[PBE+D3(BJ)+SOC] tellurium-I: mean atomic volume = 32.7 Å³ per atom; vs experiment: volume = 33.77 Å³/atom (diffraction)